Relaxed structures from a DFT study of Ni on Sn's site in SnO2 (P42/mnm)

They can include metastable forms and reference structures, such as a clean host or a free molecule. Learned potentials proposed many of the starting structures, and made any amorphous part.

A periodic cell (NiO48Sn23, charge -2, net moment 2 μB), relaxed in HSE06 with forces of up to 0.11 eV/Å left:
72
Lattice="9.5187 0 0 0 9.5187 0 0 0 9.6027" pbc="T T T"
O 1.477 6.189 -0.001
O 3.332 8.042 -0.001
O 3.842 0.916 1.605
O 8.588 0.931 1.627
Sn 2.349 2.348 1.572
Sn 7.177 2.343 1.596
O 0.917 3.841 1.605
O 5.694 3.827 1.603
O 3.827 5.692 1.602
O 8.603 5.677 1.605
Sn 2.344 7.176 1.599
Sn 7.172 7.171 1.573
O 0.934 8.587 1.627
O 5.679 8.604 1.605
Sn 4.761 0 3.199
O 1.47 1.47 3.214
O 6.198 1.47 3.212
O 3.3 3.298 3.185
O 8.05 3.321 3.212
Sn 0.001 4.759 3.199
Sn 4.76 4.76 3.188
O 1.469 6.196 3.212
O 6.221 6.22 3.185
O 3.325 8.049 3.212
O 8.051 8.049 3.214
Sn 0.002 9.518 3.153
O 3.84 0.921 4.8
O 8.601 0.918 4.798
Sn 2.389 2.389 4.8
Sn 7.15 2.37 4.801
O 0.923 3.84 4.8
O 5.68 3.84 4.799
O 3.84 5.679 4.801
O 8.598 5.679 4.8
Sn 2.371 7.149 4.798
Sn 7.131 7.13 4.8
O 0.919 8.601 4.801
O 5.681 8.597 4.8
Sn 0 0.001 6.447
Sn 4.76 0 6.4
O 1.47 1.47 6.386
O 6.196 1.469 6.388
O 3.3 3.298 6.414
O 8.051 3.323 6.388
Sn 0.001 4.759 6.4
Sn 4.761 4.759 6.412
O 1.47 6.197 6.388
O 6.221 6.221 6.414
O 3.323 8.049 6.388
O 8.051 8.049 6.386
O 3.841 0.915 7.995
O 8.587 0.932 7.972
Sn 2.349 2.348 8.027
Sn 7.176 2.343 8.001
O 0.917 3.842 7.995
O 5.694 3.826 7.997
O 3.827 5.692 7.997
O 8.604 5.678 7.995
Sn 2.344 7.176 8.003
Sn 7.171 7.171 8.027
O 0.933 8.588 7.973
O 5.678 8.603 7.995
Ni 0.001 0 9.601
Sn 4.76 0 9.601
O 1.468 1.468 9.601
O 6.189 1.477 9.6
O 3.314 3.312 9.601
O 8.043 3.331 9.6
Sn 0.001 4.759 9.601
Sn 4.76 4.759 9.601
O 6.206 6.206 9.601
O 8.052 8.05 9.601

A periodic cell (NiO48Sn23, charge -1, net moment 3 μB), relaxed in HSE06:
72
Lattice="9.5187 0 0 0 9.5187 0 0 0 9.6027" pbc="T T T"
O 3.83 0.91 1.6
O 8.611 0.909 1.572
Sn 2.345 2.344 1.583
Sn 7.17 2.35 1.589
O 0.911 3.829 1.601
O 5.69 3.83 1.596
O 3.83 5.689 1.596
O 8.609 5.689 1.6
Sn 2.35 7.169 1.589
Sn 7.176 7.175 1.583
O 0.909 8.61 1.57
O 5.691 8.609 1.601
Sn 0.001 0 3.16
Sn 4.76 0.001 3.198
O 1.463 1.46 3.212
O 6.216 1.459 3.2
O 3.298 3.296 3.184
O 8.061 3.304 3.2
Sn 0 4.76 3.198
Sn 4.761 4.759 3.187
O 1.458 6.217 3.2
O 6.224 6.222 3.184
O 3.303 8.062 3.2
O 8.06 8.057 3.212
O 3.845 0.925 4.801
O 8.601 0.918 4.799
Sn 2.389 2.388 4.8
Sn 7.147 2.373 4.8
O 0.926 3.844 4.799
O 5.681 3.838 4.8
O 3.839 5.681 4.799
O 8.595 5.675 4.801
Sn 2.374 7.146 4.8
Sn 7.131 7.131 4.8
O 0.919 8.601 4.8
O 5.675 8.594 4.799
Sn 0.001 0.001 6.439
Sn 4.761 -0.001 6.402
O 1.461 1.462 6.387
O 6.218 1.457 6.4
O 3.297 3.297 6.415
O 8.063 3.302 6.4
Sn 0.002 4.758 6.402
Sn 4.76 4.76 6.412
O 1.46 6.215 6.399
O 6.223 6.223 6.415
O 3.305 8.06 6.399
O 8.058 8.059 6.387
O 3.83 0.91 7.999
O 8.611 0.908 8.03
Sn 2.345 2.344 8.017
Sn 7.17 2.349 8.011
O 0.911 3.829 8
O 5.69 3.83 8.003
O 3.831 5.689 8.004
O 8.609 5.69 7.999
Sn 2.351 7.169 8.011
Sn 7.176 7.175 8.017
O 0.91 8.61 8.028
O 5.69 8.608 8
Ni 0.001 0 9.601
Sn 4.76 0 9.601
O 1.417 1.416 9.601
O 6.194 1.471 9.601
O 3.288 3.288 9.601
O 8.048 3.326 9.601
Sn 0.001 4.759 9.601
Sn 4.76 4.759 9.601
O 1.472 6.193 9.601
O 6.232 6.231 9.601
O 3.327 8.047 9.601
O 8.104 8.103 9.601

A periodic cell (NiO48Sn23, charge +1, net moment 1 μB), relaxed in HSE06 with forces of up to 0.16 eV/Å left:
72
Lattice="9.5187 0 0 0 9.5187 0 0 0 9.6027" pbc="T T T"
O 8.662 0.879 1.462
O 0.877 8.659 1.461
O 3.834 0.911 1.6
Sn 2.341 2.341 1.604
Sn 7.169 2.366 1.579
O 0.912 3.833 1.6
O 5.686 3.839 1.587
O 3.84 5.685 1.587
O 8.608 5.724 1.581
Sn 2.367 7.168 1.578
O 5.723 8.607 1.582
Sn 7.101 7.101 1.66
Sn 4.768 0.006 3.2
O 1.446 1.444 3.205
O 6.258 1.436 3.18
O 3.283 3.281 3.187
O 8.082 3.287 3.183
Sn 4.735 4.733 3.199
Sn 0.006 4.768 3.2
O 6.198 6.197 3.225
O 1.437 6.258 3.179
O 3.287 8.082 3.183
O 8.055 8.056 3.189
Sn 9.515 9.514 3.153
O 3.853 0.93 4.8
O 8.599 0.904 4.8
Sn 2.374 2.373 4.8
Sn 7.156 2.372 4.8
O 5.672 3.814 4.8
O 0.931 3.852 4.8
O 3.815 5.671 4.799
O 8.59 5.678 4.8
Sn 7.139 7.138 4.8
Sn 2.373 7.155 4.8
O 0.905 8.598 4.8
O 5.679 8.589 4.8
Sn 4.769 0.005 6.4
O 1.446 1.444 6.394
O 6.259 1.436 6.42
O 3.283 3.281 6.413
O 8.083 3.286 6.417
Sn 4.734 4.734 6.401
Sn 0.007 4.767 6.4
O 6.197 6.197 6.374
O 1.437 6.258 6.42
O 3.288 8.081 6.417
O 8.056 8.055 6.41
Sn 9.515 9.515 6.446
Sn 7.102 7.1 7.939
O 3.835 0.911 8
Sn 2.342 2.34 7.996
Sn 7.169 2.366 8.021
O 0.912 3.833 8
O 5.686 3.839 8.012
O 3.84 5.685 8.012
O 8.608 5.722 8.017
Sn 2.366 7.168 8.021
O 5.725 8.607 8.018
O 8.661 0.878 8.139
O 0.878 8.66 8.138
Sn 4.753 0.012 9.601
Ni 0.07 0.07 9.601
O 1.371 1.369 9.601
O 6.209 1.466 9.601
O 3.247 3.246 9.601
O 8.049 3.337 9.601
Sn 4.743 4.742 9.601
Sn 0.013 4.752 9.601
O 1.468 6.207 9.601
O 6.269 6.268 9.601
O 3.337 8.048 9.601
O 8.219 8.219 9.601

A periodic cell (NiO48Sn23, charge +1, net moment 3 μB), relaxed in DD-RSH-CAM with forces of up to 0.20 eV/Å left:
72
Lattice="9.5187 0 0 0 9.5187 0 0 0 9.6027" pbc="T T T"
O 6.208 1.461 -0.001
O 8.059 3.312 -0.001
O 8.631 0.888 1.512
O 0.885 8.635 1.505
O 3.822 0.922 1.587
Sn 7.161 2.358 1.59
O 0.922 3.822 1.588
O 5.68 3.84 1.598
O 3.84 5.679 1.597
O 8.598 5.697 1.587
Sn 2.358 7.162 1.586
O 5.698 8.598 1.588
Sn 2.439 2.439 1.659
Sn 7.081 7.08 1.659
Sn 0 0.001 3.155
Sn 4.76 0.001 3.204
O 6.236 1.443 3.189
O 1.47 1.469 3.183
O 3.312 3.311 3.234
O 8.077 3.284 3.189
Sn 0 4.76 3.204
Sn 4.76 4.759 3.21
O 1.442 6.237 3.186
O 6.209 6.207 3.234
O 8.05 8.049 3.183
O 3.282 8.078 3.186
O 3.842 0.923 4.8
O 8.607 0.912 4.801
Sn 2.36 2.359 4.8
Sn 7.147 2.373 4.801
O 0.925 3.841 4.8
O 5.687 3.833 4.801
O 3.833 5.686 4.799
O 8.596 5.678 4.8
Sn 2.374 7.146 4.798
Sn 7.161 7.16 4.8
O 0.913 8.607 4.799
O 5.679 8.595 4.799
Sn 0.002 -0.001 6.445
Sn 4.761 -0.001 6.396
O 6.238 1.441 6.414
O 1.47 1.47 6.416
O 3.312 3.311 6.365
O 8.079 3.281 6.414
Sn 0.002 4.759 6.396
Sn 4.76 4.759 6.39
O 1.443 6.235 6.411
O 6.208 6.208 6.365
O 8.05 8.049 6.417
O 3.285 8.076 6.411
Sn 2.44 2.438 7.941
Sn 7.081 7.08 7.941
O 3.823 0.921 8.011
Sn 7.163 2.357 8.014
O 0.923 3.821 8.012
O 5.68 3.84 8.002
O 3.841 5.679 8.002
O 8.598 5.697 8.011
Sn 2.36 7.16 8.01
O 5.699 8.597 8.012
O 8.636 0.884 8.095
O 0.889 8.63 8.088
Ni 0.001 0 9.601
Sn 4.76 0 9.601
O 1.451 1.45 9.601
O 3.288 3.287 9.601
Sn 0.001 4.759 9.601
Sn 4.76 4.759 9.601
O 1.462 6.207 9.6
O 6.233 6.232 9.601
O 3.313 8.058 9.6
O 8.07 8.069 9.601

A periodic cell (NiO48Sn23, charge -1, net moment 1 μB), relaxed in DD-RSH-CAM with forces of up to 0.20 eV/Å left:
72
Lattice="9.5187 0 0 0 9.5187 0 0 0 9.6027" pbc="T T T"
O 1.438 1.433 0.001
O 6.201 1.47 0.006
O 3.294 3.292 -0.001
O 8.049 3.318 0.005
O 0.866 8.651 1.493
O 3.839 0.915 1.599
O 8.593 0.927 1.594
Sn 2.347 2.349 1.579
Sn 7.167 2.353 1.606
O 0.911 3.84 1.604
O 5.687 3.833 1.601
O 3.831 5.689 1.595
O 8.605 5.681 1.598
Sn 2.344 7.178 1.569
Sn 7.171 7.174 1.577
O 5.68 8.609 1.604
Sn 4.757 0.005 3.197
Sn 9.501 0.02 3.158
O 1.468 1.458 3.207
O 6.216 1.462 3.217
O 3.296 3.293 3.189
O 8.057 3.304 3.217
Sn 4.76 4.76 3.187
Sn 9.514 4.763 3.197
O 1.44 6.246 3.179
O 6.227 6.224 3.188
O 3.275 8.08 3.18
O 8.063 8.052 3.206
O 3.852 0.926 4.805
O 8.605 0.915 4.818
Sn 2.387 2.386 4.8
Sn 7.15 2.37 4.815
O 5.682 3.838 4.808
O 0.927 3.851 4.795
O 3.839 5.681 4.792
O 8.593 5.668 4.805
Sn 2.371 7.149 4.784
Sn 7.133 7.133 4.799
O 0.916 8.604 4.781
O 5.669 8.592 4.795
O 6.245 1.439 6.42
O 1.458 1.466 6.393
O 3.294 3.294 6.412
O 8.081 3.273 6.421
Sn 0.006 4.755 6.403
Sn 4.761 4.758 6.412
O 1.463 6.215 6.382
O 6.225 6.225 6.41
O 3.305 8.056 6.382
O 8.053 8.061 6.392
Sn 0.02 9.499 6.442
Sn 4.764 9.513 6.403
O 3.841 0.91 7.996
Sn 2.35 2.345 8.023
Sn 7.177 2.341 8.03
O 0.916 3.838 8.001
O 5.69 3.829 8.004
O 3.833 5.686 7.999
O 8.61 5.679 7.995
Sn 2.354 7.166 7.994
Sn 7.174 7.169 8.021
O 0.927 8.592 8.006
O 5.681 8.604 8.001
O 8.654 0.867 8.107
Ni 0.001 0 9.601
Sn 4.76 0 9.601
Sn 0.001 4.759 9.601
Sn 4.76 4.759 9.601
O 1.472 6.2 9.594
O 6.227 6.226 9.601
O 3.32 8.048 9.593
O 8.082 8.085 9.599

A periodic cell (NiO48Sn23, charge -2, net moment 2 μB), relaxed in DD-RSH-CAM with forces of up to 0.12 eV/Å left:
72
Lattice="9.5187 0 0 0 9.5187 0 0 0 9.6027" pbc="T T T"
O 1.476 6.194 -0.001
O 3.326 8.043 -0.001
O 3.846 0.914 1.605
O 8.584 0.935 1.643
Sn 7.176 2.344 1.598
Sn 2.354 2.353 1.575
O 0.915 3.845 1.605
O 5.69 3.83 1.604
O 3.831 5.688 1.603
O 8.605 5.673 1.605
Sn 2.345 7.175 1.601
Sn 7.167 7.166 1.575
O 0.938 8.583 1.643
O 5.676 8.605 1.605
Sn 4.761 0 3.199
O 1.473 1.473 3.212
O 6.2 1.472 3.213
O 3.299 3.297 3.19
O 8.048 3.32 3.213
Sn 0.001 4.759 3.199
Sn 4.76 4.76 3.189
O 1.471 6.197 3.213
O 6.222 6.221 3.19
O 3.323 8.048 3.213
O 8.047 8.046 3.212
Sn 0.002 9.518 3.156
O 3.842 0.919 4.799
O 8.601 0.917 4.798
Sn 2.387 2.386 4.8
Sn 7.149 2.371 4.802
O 0.92 3.842 4.8
O 5.678 3.843 4.799
O 3.843 5.676 4.801
O 8.6 5.677 4.8
Sn 2.372 7.148 4.798
Sn 7.133 7.133 4.8
O 0.919 8.601 4.801
O 5.678 8.6 4.8
Sn 0 0.001 6.443
Sn 4.76 0 6.4
O 1.474 1.473 6.388
O 6.198 1.471 6.386
O 3.299 3.297 6.409
O 8.05 3.321 6.386
Sn 0.001 4.76 6.4
Sn 4.761 4.759 6.412
O 1.472 6.199 6.386
O 6.222 6.222 6.409
O 3.321 8.047 6.386
O 8.047 8.045 6.388
O 3.845 0.913 7.994
O 8.583 0.936 7.956
Sn 7.175 2.345 7.999
Sn 2.354 2.353 8.025
O 0.915 3.846 7.994
O 5.69 3.83 7.996
O 3.83 5.689 7.996
O 8.606 5.674 7.994
Sn 2.345 7.175 8.001
Sn 7.167 7.166 8.025
O 0.937 8.584 7.957
O 5.675 8.605 7.994
Ni 0.001 0 9.601
Sn 4.76 0 9.601
O 1.484 1.484 9.601
O 6.194 1.476 9.6
O 3.315 3.313 9.601
O 8.044 3.325 9.6
Sn 0.001 4.759 9.601
Sn 4.76 4.759 9.601
O 6.206 6.205 9.602
O 8.037 8.035 9.601

A periodic cell (NiO48Sn23, charge -1, net moment 3 μB), relaxed in DD-RSH-CAM:
72
Lattice="9.5187 0 0 0 9.5187 0 0 0 9.6027" pbc="T T T"
O 3.835 0.909 1.6
O 8.613 0.906 1.571
Sn 2.347 2.345 1.581
Sn 7.17 2.349 1.59
O 0.91 3.833 1.601
O 5.687 3.833 1.596
O 3.833 5.687 1.596
O 8.611 5.685 1.6
Sn 2.35 7.17 1.589
Sn 7.175 7.173 1.582
O 0.906 8.613 1.57
O 5.687 8.61 1.601
Sn 0.001 0 3.162
Sn 4.76 0.001 3.198
O 1.465 1.462 3.209
O 6.22 1.459 3.201
O 3.295 3.293 3.187
O 8.061 3.299 3.201
Sn 0 4.76 3.197
Sn 4.76 4.759 3.187
O 1.458 6.221 3.2
O 6.226 6.225 3.187
O 3.299 8.061 3.2
O 8.058 8.055 3.209
O 3.847 0.922 4.801
O 8.603 0.917 4.799
Sn 2.386 2.386 4.8
Sn 7.147 2.373 4.8
O 0.923 3.846 4.799
O 5.679 3.841 4.8
O 3.842 5.678 4.799
O 8.597 5.673 4.801
Sn 2.374 7.146 4.8
Sn 7.134 7.133 4.8
O 0.918 8.602 4.8
O 5.673 8.597 4.799
Sn 0.001 0 6.437
Sn 4.761 -0.001 6.402
O 1.463 1.464 6.39
O 6.222 1.458 6.4
O 3.294 3.294 6.412
O 8.062 3.298 6.4
Sn 0.002 4.759 6.402
Sn 4.76 4.76 6.412
O 1.46 6.22 6.399
O 6.226 6.225 6.412
O 3.3 8.06 6.399
O 8.056 8.057 6.39
O 3.834 0.909 7.999
O 8.614 0.905 8.03
Sn 2.346 2.346 8.018
Sn 7.171 2.349 8.01
O 0.91 3.833 8
O 5.688 3.832 8.003
O 3.834 5.686 8.003
O 8.611 5.686 7.999
Sn 2.35 7.17 8.01
Sn 7.174 7.174 8.018
O 0.907 8.612 8.028
O 5.686 8.61 8
Ni 0.001 0 9.601
Sn 4.76 0 9.601
O 1.424 1.423 9.601
O 6.201 1.47 9.601
O 3.287 3.286 9.601
O 8.05 3.319 9.601
Sn 0.001 4.759 9.601
Sn 4.76 4.759 9.601
O 1.47 6.2 9.601
O 6.233 6.232 9.601
O 3.32 8.049 9.601
O 8.096 8.095 9.601

A periodic cell (NiO48Sn23, charge +2, net moment 2 μB), relaxed in HSE06 with forces of up to 0.57 eV/Å left:
72
Lattice="9.5187 0 0 0 9.5187 0 0 0 9.6027" pbc="T T T"
O 3.212 3.193 0.004
O 1.435 6.243 0.035
O 3.323 8.032 0.008
Sn 4.774 9.515 -0.001
O 1.442 0.658 0.593
O 1.132 9.1 1.248
O 8.563 0.874 1.548
O 3.844 0.947 1.602
Sn 7.146 2.35 1.596
O 0.926 3.786 1.579
O 5.672 3.793 1.59
O 3.878 5.56 1.587
O 8.593 5.673 1.59
Sn 2.531 7 1.569
Sn 7.128 7.131 1.595
O 5.675 8.59 1.601
Sn 2.457 2.444 1.723
O 1.417 6.28 3.121
O 3.255 8.087 3.13
Sn 4.769 0.003 3.205
Sn 9.39 0.16 3.247
O 1.438 1.486 3.22
O 6.224 1.454 3.221
O 8.072 3.272 3.202
Sn 4.832 4.749 3.221
Sn 9.501 4.753 3.192
O 6.243 6.234 3.195
O 8.126 8.07 3.152
O 3.342 3.324 3.269
O 0.904 8.658 4.738
O 3.817 0.903 4.799
Sn 2.369 2.37 4.808
Sn 7.109 2.407 4.828
O 0.933 3.851 4.786
O 5.706 3.885 4.828
O 3.841 5.737 4.752
O 8.604 5.689 4.788
Sn 2.346 7.169 4.77
Sn 7.176 7.166 4.786
O 5.679 8.585 4.787
O 8.575 0.968 4.882
O 3.345 3.359 6.316
O 1.474 1.486 6.431
O 6.186 1.464 6.418
O 8.056 3.311 6.422
Sn 0 4.753 6.39
Sn 4.745 4.855 6.383
O 1.448 6.22 6.378
O 6.227 6.24 6.384
O 3.269 8.069 6.392
O 8.061 8.075 6.397
Sn 0.034 9.502 6.425
Sn 4.753 9.503 6.396
Sn 2.504 2.489 7.868
O 3.768 0.904 8.025
O 8.612 0.939 8.033
Sn 7.12 2.392 8.003
O 0.936 3.782 8.028
O 5.627 3.821 7.972
O 3.781 5.653 8.029
O 8.622 5.677 7.995
Sn 7.141 7.122 7.972
Sn 2.32 7.173 7.997
O 0.856 8.598 8.017
O 5.677 8.598 8
Ni 9.188 9.434 9.443
O 6.198 1.463 9.589
O 8.046 3.305 9.599
Sn 4.808 4.728 9.576
Sn 9.504 4.752 9.6
O 6.226 6.21 9.586
O 8.053 8.041 9.588

A periodic cell (NiO48Sn23, charge +1, net moment 5 μB), relaxed in HSE06 with forces of up to 0.19 eV/Å left:
72
Lattice="9.5187 0 0 0 9.5187 0 0 0 9.6027" pbc="T T T"
O 8.619 0.901 1.53
O 0.901 8.619 1.528
O 3.808 0.916 1.585
Sn 7.162 2.358 1.588
O 0.917 3.81 1.586
O 5.682 3.838 1.595
O 3.839 5.681 1.595
O 8.603 5.711 1.585
Sn 2.36 7.16 1.587
O 5.71 8.603 1.586
Sn 2.43 2.43 1.654
Sn 7.089 7.09 1.654
Sn 0 0.001 3.155
Sn 4.76 0 3.2
O 1.466 1.465 3.18
O 6.221 1.451 3.191
O 3.311 3.31 3.235
O 8.069 3.299 3.191
Sn 0.001 4.76 3.2
Sn 4.761 4.759 3.204
O 1.451 6.222 3.19
O 6.21 6.209 3.235
O 3.298 8.069 3.19
O 8.055 8.054 3.18
O 3.837 0.922 4.8
O 8.607 0.912 4.801
Sn 2.354 2.353 4.8
Sn 7.149 2.371 4.8
O 0.922 3.836 4.8
O 5.687 3.833 4.8
O 3.833 5.686 4.799
O 8.598 5.683 4.8
Sn 2.372 7.148 4.8
Sn 7.167 7.166 4.8
O 0.913 8.607 4.799
O 5.684 8.597 4.8
Sn 4.761 0 6.399
O 6.222 1.45 6.41
O 1.466 1.465 6.42
O 3.311 3.31 6.365
O 8.07 3.297 6.41
Sn 0.001 4.759 6.4
Sn 4.76 4.76 6.395
O 1.452 6.22 6.409
O 6.21 6.209 6.365
O 3.3 8.068 6.409
O 8.055 8.054 6.419
Sn 0.002 9.517 6.444
Sn 2.431 2.429 7.946
Sn 7.091 7.088 7.946
O 3.81 0.916 8.014
Sn 7.161 2.358 8.013
O 0.917 3.808 8.015
O 5.682 3.838 8.005
O 3.839 5.681 8.005
O 8.604 5.709 8.014
Sn 2.359 7.161 8.011
O 5.712 8.602 8.015
O 8.62 0.9 8.072
O 0.902 8.617 8.069
Ni 0.001 0 9.601
Sn 4.76 0 9.601
O 1.406 1.406 9.601
O 6.197 1.463 9.601
O 3.278 3.277 9.601
O 8.057 3.322 9.601
Sn 0.001 4.759 9.601
Sn 4.76 4.759 9.601
O 1.464 6.197 9.601
O 6.242 6.242 9.601
O 3.323 8.056 9.601
O 8.115 8.113 9.601

A periodic cell (NiO48Sn23, charge +1, net moment 1 μB), relaxed in HSE06 with forces of up to 0.22 eV/Å left:
72
Lattice="9.5187 0 0 0 9.5187 0 0 0 9.6027" pbc="T T T"
O 8.644 0.877 1.48
O 0.877 8.643 1.478
O 3.812 0.918 1.585
Sn 7.168 2.351 1.584
O 0.919 3.813 1.586
O 5.686 3.832 1.596
O 3.833 5.685 1.595
O 8.601 5.706 1.585
Sn 2.352 7.167 1.583
O 5.705 8.601 1.586
Sn 2.431 2.431 1.652
Sn 7.09 7.091 1.65
Sn 0 0 3.145
Sn 4.76 0 3.198
O 6.237 1.438 3.186
O 1.466 1.466 3.181
O 3.312 3.311 3.236
O 8.081 3.281 3.186
Sn 0 4.76 3.197
Sn 4.761 4.76 3.199
O 1.438 6.237 3.185
O 6.209 6.208 3.234
O 3.281 8.081 3.185
O 8.055 8.054 3.182
O 3.844 0.926 4.8
O 8.612 0.908 4.801
Sn 2.357 2.356 4.8
Sn 7.153 2.366 4.8
O 0.927 3.844 4.8
O 5.69 3.831 4.8
O 3.832 5.689 4.799
O 8.593 5.675 4.8
Sn 2.367 7.153 4.8
Sn 7.163 7.162 4.8
O 0.909 8.611 4.799
O 5.676 8.592 4.8
Sn 4.76 -0.001 6.402
O 6.238 1.438 6.415
O 1.466 1.465 6.418
O 3.312 3.312 6.364
O 8.082 3.28 6.414
Sn 0.001 4.758 6.402
Sn 4.761 4.76 6.4
O 1.439 6.236 6.413
O 6.209 6.208 6.365
O 3.283 8.08 6.413
O 8.055 8.053 6.418
Sn 0.001 -0.001 6.454
Sn 2.432 2.43 7.947
Sn 7.091 7.089 7.949
O 3.814 0.918 8.014
Sn 7.168 2.351 8.017
O 0.919 3.812 8.014
O 5.686 3.832 8.004
O 3.833 5.685 8.004
O 8.602 5.704 8.014
Sn 2.352 7.167 8.015
O 5.706 8.601 8.014
O 8.644 0.876 8.122
O 0.879 8.643 8.12
Ni 0.012 0.011 9.601
Sn 4.76 0 9.601
O 1.431 1.43 9.601
O 6.201 1.461 9.602
O 3.285 3.284 9.601
O 8.059 3.318 9.601
Sn 0.001 4.759 9.601
Sn 4.76 4.759 9.601
O 1.462 6.2 9.601
O 6.234 6.233 9.601
O 3.319 8.058 9.601
O 8.087 8.085 9.601

A periodic cell (NiO48Sn23, charge +2), relaxed in DD-RSH-CAM with forces of up to 0.49 eV/Å left:
72
Lattice="9.5187 0 0 0 9.5187 0 0 0 9.6027" pbc="T T T"
O 3.2 3.179 0.002
O 1.458 6.229 0.035
O 1.354 0.647 0.537
O 1.028 8.998 1.243
O 8.528 0.789 1.47
O 3.834 0.928 1.609
Sn 7.138 2.35 1.576
O 0.924 3.782 1.578
O 5.679 3.817 1.586
O 3.888 5.6 1.577
O 8.607 5.683 1.585
Sn 2.52 7.039 1.571
Sn 7.15 7.164 1.582
O 5.671 8.599 1.593
Sn 2.429 2.399 1.693
O 1.433 6.278 3.132
O 3.26 8.084 3.149
Sn 4.771 0.001 3.2
Sn 9.408 0.126 3.229
O 6.242 1.448 3.203
O 1.424 1.472 3.209
O 8.087 3.248 3.179
O 3.325 3.311 3.233
Sn 4.814 4.761 3.21
Sn 9.507 4.754 3.183
O 6.247 6.243 3.179
O 8.118 8.076 3.161
O 3.826 0.915 4.796
Sn 2.37 2.377 4.79
Sn 7.121 2.402 4.815
O 0.93 3.856 4.789
O 5.712 3.882 4.806
O 3.846 5.732 4.768
O 8.597 5.675 4.783
Sn 2.344 7.174 4.783
Sn 7.162 7.155 4.784
O 5.673 8.589 4.79
O 0.896 8.66 4.778
O 8.58 0.96 4.861
O 3.348 3.358 6.306
O 1.474 1.487 6.429
O 6.214 1.457 6.415
O 8.073 3.279 6.428
Sn 4.777 4.841 6.382
Sn 9.509 4.76 6.394
O 1.431 6.25 6.402
O 6.237 6.25 6.396
O 3.237 8.089 6.417
O 8.066 8.079 6.382
Sn 4.751 9.51 6.395
Sn 0.001 0.01 6.457
Sn 2.507 2.5 7.861
O 3.785 0.926 8.005
Sn 7.136 2.364 8.016
O 0.944 3.803 8.013
O 5.648 3.827 7.982
O 3.805 5.651 8.02
O 8.621 5.681 7.998
Sn 2.331 7.159 8.018
Sn 7.163 7.168 7.977
O 5.666 8.611 7.993
O 8.621 0.872 8.135
O 0.768 8.61 8.133
Ni 9.317 9.419 9.54
Sn 4.759 0.005 9.596
O 6.171 1.483 9.59
O 8.051 3.3 9.598
Sn 4.827 4.754 9.577
Sn 9.51 4.753 9.598
O 6.257 6.244 9.581
O 3.326 8.032 9.598
O 8.066 8.111 9.571

A periodic cell (NiO48Sn23, charge +2, net moment 2 μB), relaxed in DD-RSH-CAM with forces of up to 0.12 eV/Å left:
72
Lattice="9.5187 0 0 0 9.5187 0 0 0 9.6027" pbc="T T T"
O 3.21 3.183 0
O 1.45 6.245 0.04
O 3.318 8.039 0.01
O 1.403 0.607 0.621
O 1.09 9.047 1.257
O 3.856 0.946 1.608
O 8.561 0.866 1.552
Sn 7.143 2.359 1.594
O 0.941 3.782 1.58
O 5.669 3.799 1.59
O 3.887 5.56 1.585
O 8.604 5.666 1.59
Sn 2.548 6.999 1.575
Sn 7.132 7.125 1.59
O 5.674 8.589 1.597
Sn 2.486 2.449 1.727
O 1.437 6.274 3.125
O 3.275 8.07 3.139
Sn 4.777 0.001 3.203
O 1.441 1.487 3.204
O 6.23 1.458 3.218
O 8.07 3.276 3.199
Sn 4.833 4.758 3.223
Sn 9.509 4.753 3.189
O 6.249 6.236 3.191
O 8.115 8.077 3.154
Sn 9.376 0.164 3.271
O 3.346 3.325 3.271
O 3.821 0.903 4.793
Sn 2.369 2.369 4.801
Sn 7.105 2.415 4.825
O 0.929 3.849 4.785
O 5.705 3.891 4.822
O 3.846 5.735 4.759
O 8.61 5.69 4.781
Sn 2.348 7.174 4.773
Sn 7.175 7.165 4.786
O 5.684 8.593 4.789
O 0.895 8.668 4.75
O 8.569 0.977 4.888
O 3.348 3.36 6.306
O 1.483 1.494 6.425
O 6.181 1.475 6.412
O 8.053 3.317 6.415
Sn -0.001 4.761 6.387
Sn 4.754 4.851 6.383
O 1.448 6.231 6.38
O 6.229 6.24 6.384
O 3.263 8.073 6.395
O 8.059 8.067 6.393
Sn 0.021 9.514 6.439
Sn 4.75 9.508 6.393
Sn 2.511 2.504 7.854
O 3.773 0.917 8.024
O 8.594 0.934 8.02
Sn 7.13 2.386 7.999
O 0.946 3.797 8.019
O 5.632 3.822 7.976
O 3.791 5.655 8.023
O 8.623 5.671 7.995
Sn 7.133 7.12 7.972
Sn 2.317 7.179 7.999
O 0.84 8.606 8.033
O 5.665 8.602 7.993
Ni 9.136 9.423 9.445
Sn 4.778 0 9.6
O 6.209 1.461 9.59
O 8.052 3.302 9.599
Sn 4.812 4.732 9.572
Sn 9.513 4.751 9.599
O 6.224 6.206 9.586
O 8.024 8.018 9.581
